{"compound": "ZnSc2GeN4", "space_group": "I-42m", "method": "M11", "theoretical smallest direct gap [eV]": 9.318}
{"compound": "Ta2O5", "space_group": "Cmmm", "method": "HSE", "theoretical smallest direct gap [eV]": 4.159, "experimental value": "Ta2O5 (Amm2): band gap 4.0 eV (powder, diffuse reflectance)"}
{"compound": "2H-ZnSe", "method": "GW (G0W0@HSE06)", "theoretical smallest direct gap [eV]": 2.884, "experimental value": "band gap 2.8 eV (wurtzite, 300 K, direct)"}
{"compound": "rhombohedral MgZnAsH", "space_group": "R-3m, rhombohedral", "method": "TASK", "theoretical smallest direct gap [eV]": 2.760}
{"compound": "cubic KHgCl3", "space_group": "Pm-3m, cubic", "method": "HSE", "remark": "doubtful", "theoretical smallest direct gap [eV]": 2.131}
{"compound": "tetragonal Ca3In2O6", "space_group": "I4/mmm, tetragonal", "method": "HSE", "theoretical smallest direct gap [eV]": 3.458, "median energy of the optical transitions [eV]": 9.475}
{"compound": "Ba4Ta2O9", "space_group": "P63/m", "system": "+2.4% uniaxial strain along [1-100]", "method": "r2SCAN+rVV10", "theoretical smallest direct gap [eV]": 4.500}
{"compound": "trigonal Pb2Hg3ZnS6", "space_group": "P3m1, trigonal", "method": "HSE", "theoretical smallest direct gap [eV]": 1.374, "hole mass (harmonic mean over directions) [m_e]": 0.398}
{"compound": "monoclinic C2H4Sb4", "space_group": "Cc, monoclinic", "method": "GW (G0W0@r2SCAN)", "theoretical smallest direct gap [eV]": 2.241}
{"compound": "orthorhombic LiHTe", "space_group": "Pmc21, orthorhombic", "system": "under biaxial strain of +2.25% in the (100) plane, other dimensions fixed", "method": "rev-vdW-DF2", "theoretical smallest direct gap [eV]": 1.947}
{"compound": "cinnabar-type CdTe", "system": "[11-20]–[1-100] shear strain: +3%", "method": "HSE", "theoretical smallest direct gap [eV]": 1.100, "experimental value": "unstrained CdTe (F-43m): band gap 1.45 eV (bulk)"}
{"compound": "InAl3Sb2As2", "space_group": "R3m", "system": "-2.25% biaxial strain in the (0001) plane, other dimensions held", "method": "r2SCANh", "theoretical smallest direct gap [eV]": 0.671}
{"compound": "HfZrMo2O10", "space_group": "P-1", "method": "HSE", "theoretical smallest direct gap [eV]": 3.708}
{"compound": "monoclinic ScHOSe", "space_group": "P21/m, monoclinic", "method": "MS2", "theoretical smallest direct gap [eV]": 2.249}
{"compound": "C14H8Se2", "space_group": "P21/c", "system": "+1% biaxial strain in the (100) plane", "method": "LDA", "theoretical smallest direct gap [eV]": 2.339}
{"compound": "orthorhombic N", "space_group": "Immm, orthorhombic", "method": "DD-RSH-CAM", "theoretical smallest direct gap [eV]": 15.12, "experimental value": "N2 (Pa-3): optical gap 8.5 eV (film, 6 K, VUV absorption)"}